{"formula": "C11H21N3", "sg": "Cc", "xc": "r²SCAN+rVV10", "mean atomic volume [Å3/atom]": 7.8}
{"formula": "Pd4 Pt1 Sn10", "sg": "R-3m", "xc": "DFT-r2SCAN", "mean atomic volume [Å3/atom]": 22.7}
{"formula": "C17H12N2", "sg": "P-1", "xc": "r²SCAN+rVV10", "mean atomic volume [Å3/atom]": 9.8}
{"formula": "cubic Laves phase PuCo2", "xc": "DFT-r2SCAN", "mean atomic volume [Å3/atom]": 15.2, "experiment": "volume = 14.55 Å³/atom (diffraction)"}
{"formula": "Bi1 Cr2 Ge1 O8", "sg": "Cmmm", "xc": "r²SCAN+U", "mean atomic volume [Å3/atom]": 10.6}
{"formula": "Sr3PdAg3", "sg": "C2/m", "xc": "DFT-r2SCAN", "mean atomic volume [Å3/atom]": 28.8}
{"formula": "Al2 Ga4 La1", "sg": "Immm", "xc": "DFT-r2SCAN", "mean atomic volume [Å3/atom]": 20.3}
{"formula": "Cs2AgAlCl6", "sg": "P-3m1", "xc": "r²SCAN+rVV10", "mean atomic volume [Å3/atom]": 28.0}
{"formula": "Bi1 Ga1 La4 N1", "sg": "Cmcm", "xc": "r²SCAN+rVV10", "mean atomic volume [Å3/atom]": 29.4}
{"formula": "C10H9BrN4S", "sg": "P-1", "xc": "r²SCAN+rVV10", "mean atomic volume [Å3/atom]": 10.9}
{"formula": "Mo3 Se2 Te6 W1", "sg": "P3m1", "xc": "r²SCAN+rVV10", "mean atomic volume [Å3/atom]": 24.3}
{"formula": "C20H26Cl4F2N8P4", "sg": "P-1", "xc": "r²SCAN+rVV10", "mean atomic volume [Å3/atom]": 10.3}
{"formula": "PtC10N2H8Cl4", "sg": "P-1", "xc": "r²SCAN+rVV10", "mean atomic volume [Å3/atom]": 13.1, "experiment": "volume = 12.78 Å³/atom (150 K, diffraction)"}
{"formula": "Sr2CaIrO6", "sg": "Fm-3m", "xc": "DFT-r2SCAN", "mean atomic volume [Å3/atom]": 13.9}
{"formula": "Ag5 Au1", "sg": "Cmmm", "xc": "DFT-r2SCAN", "mean atomic volume [Å3/atom]": 17.3}
{"formula": "Ba1 Cu3 Rh2", "sg": "Cmcm", "xc": "DFT-r2SCAN", "mean atomic volume [Å3/atom]": 18.3}
{"formula": "FeCoNi2", "sg": "Cmmm", "xc": "DFT-r2SCAN", "mean atomic volume [Å3/atom]": 10.9}
{"formula": "Na6WN4", "sg": "P63mc", "xc": "DFT-r2SCAN", "mean atomic volume [Å3/atom]": 14.7}
{"formula": "Cr2 In1 O8 Tl1", "sg": "P-3m1", "xc": "DFT-r2SCAN", "mean atomic volume [Å3/atom]": 17.0}
{"formula": "TlTaS3", "sg": "Pnma", "xc": "DFT-r2SCAN", "mean atomic volume [Å3/atom]": 23.8, "experiment": "volume = 22.97 Å³/atom (diffraction)"}
{"formula": "F6 K1 W1", "sg": "P-1", "xc": "r²SCAN+U", "mean atomic volume [Å3/atom]": 14.9}
{"formula": "In2 Mg3 Pd2", "sg": "R-3m", "xc": "DFT-r2SCAN", "mean atomic volume [Å3/atom]": 19.2}
{"formula": "Al1 O8 W3", "sg": "P-1", "xc": "r²SCAN+U", "mean atomic volume [Å3/atom]": 10.7}
{"formula": "C28H37N3O9", "sg": "P1", "xc": "r²SCAN+rVV10", "mean atomic volume [Å3/atom]": 8.2}